Computed values

ordered In0.5Al0.5P0.75As0.25 (space group Pm, No. 6), neutral Al vacancy (next to 1 As and 3 P), 32-atom supercell, elemental reference states
functional: SevenNet-l3i5 (machine-learned potential)
formation enthalpy: 2.38 eV

Sn2HfGeO8 (space group Immm, No. 71), neutral O vacancy (next to 1 Hf and 2 Sn), 24-atom supercell, elemental reference states
functional: PBEsol
formation enthalpy: 4.43 eV

ordered W0.75Mo0.25S2 (space group Pmm2, No. 25), neutral Mo on the W site (site 1 of 3), 24-atom supercell, elemental reference states
functional: r2SCAN
remark: doubtful: it includes the strain energy of another functional's geometry
formation enthalpy: -0.23 eV

CuZnO2 (space group P3m1), (11-20) surface, 8.0 Å film
functional: PBE+U
electron work function: 5.73 eV

Zr3Hf3N8 (space group Imm2), neutral Hf vacancy (6-fold site), 28-atom cell, from the pure elements
functional: BLYP
remark: doubtful: it includes the strain energy of another functional's geometry
formation enthalpy: 10.52 eV

Cu2Co (space group Fm-3m, No. 225)
functional: MACE-MPA-0 (machine-learned potential)
longitudinal wave velocity of the polycrystalline aggregate: 3.644 km/s
transverse sound velocity vt of the polycrystalline aggregate: 0.764 km/s
Debye temperature derived from elastic moduli: 106.3 K

CaAl2Ge2 (space group P-3m1)
functional: PBE
unit-cell parameter a: 4.215 Å
lattice parameter c: 7.165 Å
observed: a = 4.176, c = 7.177 Å (293 K, diffraction)

ordered YRe2Si0.5Ge0.5C (space group Amm2, No. 38)
functional: PBE
electronic DOS in a window of about ±0.4 eV centered on the Fermi energy: 0.534 states/eV per atom

ZrTiSe4 (space group P2/m)
functional: LDA
cell volume per atom: 21.9 Å³/atom
observed: volume = 23.13 Å³/atom (diffraction)

CdZrN2 (space group R-3m)
functional: PBE
remark: doubtful: it includes the strain energy of another functional's geometry
enthalpy of formation: -0.69 eV/atom

rhombohedral Sb2Se3, 2D sheet, 3-layer
functional: revPBE
computed direct band gap: 0.206 eV
observed: bulk Sb2Se3 (Pnma): smallest direct gap = 1.22 eV

Fe6Mn (100) surface (space group C2/m, No. 12), 8.7 Å thick
functional: BLYP
computed band gap Eg: 0.00 eV

Zr2PtZn (space group P4mm)
functional: PBEsol
unit-cell parameter a: 3.348 Å
lattice parameter c: 6.464 Å
ρ_calc: 10.15 g/cc
mean distance to the closest neighbouring atom: 2.783 Å
minimum nearest-neighbour distance: 2.734 Å

Li2O (space group Fm-3m, No. 225), neutral O vacancy, supercell size: 48 atoms
functional: PBEsol
average outward breathing displacement of the defect's nearest neighbours: 0.079 Å
maximum change in position of a host atom: 0.079 Å

FeLi3N2 (space group C2/c, No. 15), Li-site Cu (next to 2 Fe, 4 Li and 4 N), sublattice concentration 1/12
functional: PBE
substitution energy E_sub: 1.95 eV

InSb3Se3Te3 (space group Cm, No. 8)
functional: LDA
remark: doubtful: it includes the strain energy of another functional's geometry
enthalpy of formation: -0.20 eV/atom

stishovite (SiO2) (space group P42/mnm), (001) surface, 8.1 Å film
functional: PBE
computed band gap Eg: 2.41 eV
observed: bulk SiO2 (P42/mnm): optical gap = 8.75 eV (single crystal, 290 K, optical absorption threshold)

FeB-type TiSi (001) surface (space group Pnma, No. 62), 9.9 Å thick
functional: LDA
remark: doubtful: it includes the strain energy of another functional's geometry
surface energy γ: 2.93 J/m^2

W3HfO8 (space group C2/m, No. 12)
functional: PBEsol
average bond length from W to its 6 closest atoms: 2.014 Å

zinc-blende AlAs (space group F-43m, No. 216)
functional: PBE+D3
computed widest band gap in the vicinity of the Fermi level: 1.636 eV
computed energy separation between the highest filled and lowest empty states: 1.636 eV
observed: band gap = 2.16 eV

MoWMgCaO8 (space group I-4, No. 82)
functional: PET-OMat-S (machine-learned potential)
Γ-point frequency of the computational cell's topmost phonon branch: 845.5 cm-1

In2SeS (space group Cm)
functional: HSE06@PBE
computed direct band gap: 1.173 eV

NiFeB (010) surface (space group Ima2, No. 46), 5.0 Å thick
functional: PBEsol
surface energy γ: 3.24 J/m^2

AlBAs2, (11-20)-oriented film, thickness ≈ 9 Å, indexed as {110} in the underlying cubic cell, P substituted for the outermost As
functional: PBEsol
valence band maximum below the vacuum level: 5.00 eV

AlTi (100) surface (space group P4/nmm, No. 129), 9.8 Å thick
functional: r2SCAN
electron work function: 3.47 eV

CdZn3S2Se2 (space group Cmm2), neutral Zn-on-Cd antisite, 32-atom cell
functional: PBEsol
average outward breathing displacement of the defect's nearest neighbours: -0.146 Å
maximum change in position of a host atom: 0.153 Å

TaWS3Se (space group P3m1, No. 156), neutral S on the W site, supercell size: 24 atoms
functional: PBE+D3(BJ)
average outward breathing displacement of the defect's nearest neighbours: 0.072 Å
maximum change in position of a host atom: 0.144 Å

Cd4Te3Se (space group P-43m), neutral Cd interstitial, 32-atom cell
functional: HSE06
computed widest band gap in the vicinity of the Fermi level: 1.027 eV
computed energy separation between the highest filled and lowest empty states: 0.000 eV
highest spin moment of any atom: 0.000 Bohr magnetons

alpha-quartz GeO2 (0001) surface (space group P3_121, No. 152), 9.6 Å thick
functional: HSEsol
valence band maximum below the vacuum level: 9.66 eV

Ge18Si23P (space group Cm, No. 8)
functional: r2SCANh
computed widest band gap in the vicinity of the Fermi level: 0.410 eV
computed energy separation between the highest filled and lowest empty states: 0.000 eV

IrO2 (space group P42/mnm), (100) surface, 9.0 Å film
functional: PBE
electronic DOS in a window of about ±0.2 eV centered on the Fermi energy: 0.693 states/eV per atom

Lu2CoGa8 (space group P4/mmm), Al substituting for Ga (site 1 of 3), 6.25% Al
functional: PBE
unit-cell parameter a: 4.189 Å
lattice parameter c: 10.99 Å
average bond length at the dopant site (3 nearest neighbors): 2.488 Å
relative change in volume per atom: -0.514 %